compound & space group & case & theory & volume per atom [A^3/atom] & experiment \\
\hline
hexagonal CoPd & P-6m2, #187 & - & SevenNet-l3i5 (machine-learned potential) & 13.5 & - \\
orthorhombic WMo2 & Fmmm, #69 & - & PET-OMat-S (machine-learned potential) & 15.9 & - \\
TiN & - & +0.5% uniaxial strain along [110] & PET-OMAD-S (machine-learned potential) & 9.3 & unstrained TiN (Fm-3m): volume = 9.51 Å³/atom (diffraction) \\
cubic RbBr & Pm-3m, #221 & - & PBEsol+D3(BJ) & 31.6 & RbBr (Fm-3m): volume = 40.65 Å³/atom (diffraction) \\
tetragonal Ba2BiTaO6 & I4/m, #87 & - & GGA-PBEsol & 15.7 & - \\
anatase TiO2 & I4_1/amd, #141 & - & GGA-PBEsol & 11.4 & volume = 11.17 Å³/atom (diffraction) \\
trigonal TiSnS2Se2 & P3m1, #156 & - & PBE+D3(BJ) & 21.8 & - \\
orthorhombic CdCuO2 & Pmc2_1, #26 & - & GGA-PBEsol & 12.7 & - \\
monoclinic HfS3 & P2_1/m, #11 & +1.5% biaxial strain in the (001) plane & SevenNet-l3i5+D3(BJ) (machine-learned potential) & 20.2 & - \\
In2AlN3 & Imm2 & -2.4% uniaxial strain along [001] & SevenNet-l3i5+D3(BJ) (machine-learned potential) & 13.7 & - \\
monoclinic ordered Hf0.5Zr0.5O2 & P2_1, #4 & - & MACE-MPA-0 (machine-learned potential) & 12.0 & - \\
Pb2STe & R-3m & - & GGA-PBE & 31.0 & - \\
hexagonal CoNbSe4 & P-6m2, #187 & - & rev-vdW-DF2 & 20.2 & - \\
cubic CuAlCr4S8 & F-43m, #216 & at 6 GPa & SevenNet-0 (machine-learned potential) & 16.6 & - \\
monoclinic Al3As2Sb & Cm, #8 & +3% biaxial strain in the (001) plane & LDA & 25.4 & - \\
trigonal GeO2 & P3_121, #152 & at 6 GPa & rigid-ion Morse (force field) & 13.2 & GeO2 (P42/mnm) at ambient pressure: volume = 9.26 Å³/atom (diffraction) \\